- CuMgO2 (space group R3m): r2SCAN (remark: doubtful) lattice constant c 15.58 Å
- magnesite (CMgO3) (space group R-3c), ε_biax = +0.8% in the (10-10) plane: PBEsol lattice constant c 15.00 Å, density 2.982 g/cm³, mean distance to the nearest neighbour 1.455 Å, shortest distance from C to its first shell of neighbours 1.293 Å, longest distance from C to its first shell of neighbours 1.294 Å, strain normal to the (10-10) plane -0.458 %; vs experiment: unstrained CMgO3 (magnesite, R-3c): a = 4.633, c = 15.016 Å, density = 3 g/cm³
- hcp Cd, ε_biax = -1.5% in the (10-10) plane: PBEsol lattice constant c 5.402 Å, density 9.142 g/cm³, mean distance to the nearest neighbour 2.921 Å, shortest distance from Cd to its first shell of neighbours 2.921 Å, strain normal to the (10-10) plane 0.778 %; vs experiment: unstrained Cd (P63/mmc): density = 8.64 g/cm³ (given as specific gravity); unstrained Cd (hexagonal, P63/mmc): a = 2.98, c = 5.62 Å
- 3R-CaSi2 (space group R-3m), -2.4% strain applied along the [1-100] axis: PBEsol lattice constant c 15.71 Å, density 2.468 g/cm³, mean distance to the nearest neighbour 2.599 Å, shortest distance from Si to its first shell of neighbours 2.379 Å, longest distance from Si to its first shell of neighbours 2.397 Å, mean transverse strain 0.547 %; vs experiment: unstrained CaSi2 (3-layer polytype, R-3m): a = 3.825, c = 15.882 Å (powder X-ray diffraction); unstrained CaSi2 (C12, R-3m): density = 2.5 g/cm³
- MgO2Zn (space group P-4m2), ε_biax = +1.6% in the (100) plane: PBEsol lattice constant c 4.553 Å, density 4.200 g/cm³, mean distance to the nearest neighbour 1.980 Å, shortest distance from Zn to its first shell of neighbours 1.988 Å, longest distance from Zn to its first shell of neighbours 1.993 Å, strain normal to the (100) plane -1.423 %
- BaAu2 (space group P6/mmm), -1% biaxial strain in the (10-10) plane: PBEsol lattice constant c 4.087 Å, density 10.92 g/cm³, mean distance to the nearest neighbour 2.977 Å, shortest distance from Au to its first shell of neighbours 2.758 Å, longest distance from Au to its first shell of neighbours 2.761 Å, strain normal to the (10-10) plane 1.075 %; vs experiment: unstrained BaAu2 (P6/mmm): a = 4.804, c = 4.119 Å (diffraction)
- defect chalcopyrite CdGa2S4: PBEsol (remark: doubtful) lattice constant c 10.18 Å, mean distance from Ga to its 4 nearest neighbours 2.285 Å; vs experiment: a = 5.577, c = 10.08 Å (defect chalcopyrite, 298 K)
- BN (space group P-6m2), ε_biax = -3% in the (0001) plane: rev-vdW-DF2 (remark: doubtful) lattice constant c 6.511 Å; vs experiment: unstrained BN (α-BN, graphite type, P-6m2): a = 2.504, c = 6.674 Å
- N2SiZn (space group R-3m), +1.5% strain applied along the [1-100] axis: PBEsol lattice constant c 14.85 Å, density 5.858 g/cm³, mean distance to the nearest neighbour 1.981 Å, shortest distance from Si to its first shell of neighbours 1.912 Å, longest distance from Si to its first shell of neighbours 1.941 Å, mean transverse strain -0.288 %
- AlBN2 (space group P3m1), ε_biax = -2.4% in the (10-10) plane: PBEsol lattice constant c 4.557 Å, density 3.421 g/cm³, mean distance to the nearest neighbour 1.614 Å, shortest distance from N to its first shell of neighbours 1.497 Å, longest distance from N to its first shell of neighbours 1.855 Å, strain normal to the (10-10) plane 2.017 %
- high-pressure rhombohedral ClKO3: r2SCAN (remark: doubtful) lattice constant c 8.341 Å
- AlH3 (space group R-3c), ε_biax = +1% in the (10-10) plane: PBEsol lattice constant c 11.86 Å, density 1.553 g/cm³, mean distance to the nearest neighbour 1.725 Å, shortest distance from Al to its first shell of neighbours 1.724 Å, longest distance from Al to its first shell of neighbours 1.729 Å, strain normal to the (10-10) plane -0.163 %; vs experiment: unstrained AlH3 (R-3c): density = 1.48 g/cm³; unstrained AlH3 (α, R-3c): a = 4.449, c = 11.804 Å
- O3SbTl (space group R-3): PBEsol (remark: doubtful) lattice constant c 21.45 Å; vs experiment: a = 5.315, c = 21.514 Å (powder, X-ray diffraction)
- hexagonal close-packed La, ε_biax = -1.5% in the (10-10) plane: r2SCAN lattice constant c 5.918 Å, density 6.203 g/cm³, mean distance to the nearest neighbour 3.685 Å, shortest distance from La to its first shell of neighbours 3.685 Å, longest distance from La to its first shell of neighbours 3.835 Å, strain normal to the (10-10) plane 1.085 %; vs experiment: unstrained La (dhcp, P63/mmc): density = 6.146 g/cm³ (297 K)
- layered α-AlLiO2, ε_biax = +1.6% in the (11-20) plane: PBEsol lattice constant c 14.43 Å, density 3.302 g/cm³, mean distance to the nearest neighbour 1.971 Å, shortest distance from O to its first shell of neighbours 1.919 Å, longest distance from O to its first shell of neighbours 2.144 Å, strain normal to the (11-20) plane -0.431 %; vs experiment: unstrained AlLiO2 (α, R-3m): a = 2.799, c = 14.18 Å, density = 3.41 g/cm³
- AlB2-type ZrB2 (space group P6/mmm), +1% biaxial strain in the (10-10) plane: PBEsol lattice constant c 3.541 Å, density 6.096 g/cm³, mean distance to the nearest neighbour 2.055 Å, shortest distance from B to its first shell of neighbours 1.815 Å, longest distance from B to its first shell of neighbours 1.835 Å, strain normal to the (10-10) plane -0.315 %; vs experiment: unstrained ZrB2 (AlB2 type, P6/mmm): density = 6.17 g/cm³; unstrained ZrB2 (C32, P6/mmm): a = 3.171, c = 3.527 Å (65.3 at% B)
- C2Ca (space group I4/mmm), ε_biax = +2.4% in the (100) plane: PBEsol lattice constant c 6.487 Å, density 2.222 g/cm³, mean distance to the nearest neighbour 1.714 Å, shortest distance from Ca to its first shell of neighbours 2.611 Å, longest distance from Ca to its first shell of neighbours 2.791 Å, strain normal to the (100) plane -1.053 %; vs experiment: unstrained C2Ca (C2Ca type, tetragonal, I4/mmm): c = 6.38 Å; unstrained C2Ca (I4/mmm): density = 2.222 g/cm³
- 2H-S2Sn (space group P-3m1), ε_biax = +1.5% in the (0001) plane: PBE+D3(BJ) (remark: doubtful: the cell may not be fully relaxed) lattice constant c 5.721 Å, density 4.422 g/cm³, strain normal to the (0001) plane -1.055 %; vs experiment: unstrained S2Sn (CdI2 type, P-3m1): a = 3.646, c = 5.88 Å; unstrained S2Sn (berndtite, P-3m1): density = 4.5 g/cm³ (synthetic)
- GaGeHPb (space group P3m1): r2SCAN (remark: doubtful) lattice constant c 5.083 Å
- δ-CW, ε_biax = +2.25% in the (10-10) plane: PBEsol lattice constant c 2.892 Å, density 15.31 g/cm³, mean distance to the nearest neighbour 2.203 Å, shortest distance from C to its first shell of neighbours 2.203 Å, longest distance from C to its first shell of neighbours 2.225 Å, strain normal to the (10-10) plane -1.261 %; vs experiment: unstrained CW (P-6m2): density = 15.7 g/cm³ (pore-free); unstrained CW (δ-CW, hexagonal, P-6m2): a = 2.906, c = 2.839 Å (298 K)
- HgO2Pb (space group R-3m): PBEsol (remark: doubtful) lattice constant c 19.49 Å
- cristobalite-type BO4P (space group I-4), ε_biax = -1.5% in the (100) plane: PBEsol lattice constant c 6.574 Å, density 2.829 g/cm³, mean distance to the nearest neighbour 1.476 Å, shortest distance from O to its first shell of neighbours 1.461 Å, longest distance from O to its first shell of neighbours 1.540 Å, strain normal to the (100) plane 0.115 %; vs experiment: unstrained BO4P (high-cristobalite type, I-4): density = 2.76 g/cm³ (flotation); unstrained BO4P (tetragonal, ordered low-cristobalite superstructure, I-4): a = 4.34, c = 6.65 Å (293 K, powder X-ray diffraction with LaB6 standard)
- AlAs3Ga2 (space group I-4m2), +1.5% strain applied along the [100] axis: PBEsol lattice constant c 16.89 Å, density 4.670 g/cm³, mean distance to the nearest neighbour 2.464 Å, shortest distance from Al to its first shell of neighbours 2.459 Å, longest distance from Al to its first shell of neighbours 2.470 Å, mean transverse strain -0.375 %
- hexagonal diamond Si (space group P6_3/mmc), +1.6% strain applied along the [11-20] axis: PBEsol lattice constant c 6.313 Å, density 2.304 g/cm³, mean distance to the nearest neighbour 2.349 Å, shortest distance from Si to its first shell of neighbours 2.349 Å, longest distance from Si to its first shell of neighbours 2.368 Å, mean transverse strain -0.318 %; vs experiment: Si (Fd-3m): density = 2328 kg/m³ (300 K, n-type); unstrained Si (δ, hP4, P63/mmc): a = 3.8, c = 6.28 Å (metastable, decompressed from β-Si)
- BeS3Zn2 (space group P3m1), ε_biax = +2% in the (10-10) plane: PBEsol lattice constant c 9.209 Å, density 3.632 g/cm³, mean distance to the nearest neighbour 2.218 Å, shortest distance from Zn to its first shell of neighbours 2.298 Å, longest distance from Zn to its first shell of neighbours 2.343 Å, strain normal to the (10-10) plane -1.527 %
- CdS2Zn (space group P6_3mc): PBEsol (remark: doubtful) lattice constant c 13.04 Å
- KO3Br (space group R3m): r2SCAN (remark: doubtful) lattice constant c 8.204 Å, mean distance from Br to its 3 nearest neighbours 1.673 Å; vs experiment: a = 6.01, c = 8.162 Å (295 K, powder X-ray diffraction)
- GaF3 (space group R-3c): PBEsol (remark: doubtful) lattice constant c 13.13 Å, mean distance to the nearest neighbour 1.900 Å; vs experiment: a = 5, c = 12.97 Å (VF3 type)
- hcp Zn (space group P63/mmc): PBEsol (remark: doubtful) lattice constant c 4.896 Å, longest distance from Zn to its first shell of neighbours 2.870 Å; vs experiment: a = 2.66, c = 4.96 Å (hcp)
- Al3GaN4 (space group I-42m), ε_biax = -4.5% in the (100) plane: PBEsol lattice constant c 8.414 Å, density 4.210 g/cm³, mean distance to the nearest neighbour 1.872 Å, shortest distance from N to its first shell of neighbours 1.864 Å, longest distance from N to its first shell of neighbours 1.926 Å, strain normal to the (100) plane 4.488 %
- Be (space group P6_3/mmc), ε_biax = -1.5% in the (10-10) plane: PBEsol lattice constant c 3.511 Å, density 1.963 g/cm³, mean distance to the nearest neighbour 2.180 Å, shortest distance from Be to its first shell of neighbours 2.180 Å, longest distance from Be to its first shell of neighbours 2.250 Å, strain normal to the (10-10) plane 0.332 %; vs experiment: unstrained Be (HCP, P63/mmc): density = 1.85 g/cm³ (298 K); unstrained Be (hcp, P63/mmc): a = 2.286, c = 3.589 Å (single crystal, 300 K, single-crystal energy-dispersive XRD)
- tetragonal PbTiO3 (space group P4mm): PBEsol (remark: doubtful) lattice constant c 4.263 Å; vs experiment: a = 3.9, c = 4.142 Å (tetragonal perovskite, 298 K, X-ray powder diffraction)